DFT results

When B7 In1 N8 (space group Pmm2, orthorhombic) is calculated with LDA, the E_form is -0.74 eV per atom. We ran RPBE on Se1 V1 (space group Cmcm, orthorhombic) (+2.25% [010]/[001] shear strain) and found that its magnetic moment is 0.00 μB/atom. We ran r2SCANh on Al1 Bi1 O3 (space group P3m1, trigonal) and found that its calculated band-gap energy is 2.25 eV. When SrCaZr2O6 (space group I-42m) (on the lattice of SrCaTi2O6) is calculated with PBEsol, the calculated E_g^dir is 4.115 eV. When Ga3 Zr1 (I4/mmm) is measured, the volume is 17.21 Å³/atom (diffraction). When Ga3 Zr1 (space group Pm3̄m, cubic) is calculated with PET-OMAD-S (machine-learned potential), the V/N is 16.7 A^3/atom. When ordered CuS₀.₅Se₀.₅ (space group P3m1, trigonal) (under 5 GPa) is calculated with PBEsol, the V/N is 17.0 A^3/atom. We ran AM05 on Mn3FePd3Ni (space group Imm2) (+3% uniaxial strain along [100], other dimensions held) (remark: not the ground state) and found that its magnetic moment is 2.05 μB/atom. When AuAgIn6 (space group R-3m) is calculated with PET-OMat-S (machine-learned potential), the V/N is 26.7 A^3/atom. We ran PET-MAD-S 1.6 (machine-learned potential) on BaSrF4 (space group R-3m) and found that its V/N is 18.0 A^3/atom. When Cu2 Fe1 Si1 Te4 (space group Fmm2, orthorhombic) ((001) biaxial strain, ε = +1.6%) is calculated with PBE+U, the calculated band-gap energy is 0.39 eV. We ran PBE+D3(BJ) on Li2VF6 (space group P-3m1) and found that its V/N is 15.0 A^3/atom. Experiment gives unstrained Si3N4 (cubic spinel, Fd-3m) a band gap of 4.8 eV (powder, soft X-ray absorption and emission spectroscopy). We ran PBEsol+D3(BJ) on β-Si3N4 (space group P63/m) (-2% uniaxial strain along [1-100]) and found that its calculated E_g^dir is 4.366 eV.